According to GGA-PBEsol, AgGaSe2 in R-3m, No. 166 has a density of states within about 0.2 eV of the Fermi level of 0.055 states/eV per atom.
According to r²SCAN+D4, HgCdC4N4S4 in I-4, No. 82 has a theoretical smallest direct gap of 2.920 eV. Experiment gives HgCdC4N4S4 (I-4) a band gap of 3.27 eV.
At the GGA-PBEsol level, TiGaAl in P-6m2, No. 187 (lattice fixed to that of ScGaAl) shows a density of states within about 0.2 eV of the Fermi level of 0.779 states/eV per atom, a mean Fermi velocity of 3.230 10⁵ m/s, a Drude plasma energy (mean over directions) of 3.866 eV, a Drude plasma energy (in the basal plane) of 3.002 eV, a Drude plasma energy (along c) of 5.177 eV and a resistivity times mean free path, ρλ (mean over directions) of 12.87 10⁻¹⁶ Ω m².
At the r²SCAN level, Zr2PdSb3 in P-4m2, No. 115 (under biaxial strain of -1.5% in the (001) plane) shows a lattice constant a of 3.895 Å, a lattice constant c of 8.767 Å, a density of 8.165 g/cm³, a mean distance to the nearest neighbour of 2.886 Å, a shortest distance from Zr to its first shell of neighbours of 2.951 Å and a longest distance from Zr to its first shell of neighbours of 3.111 Å.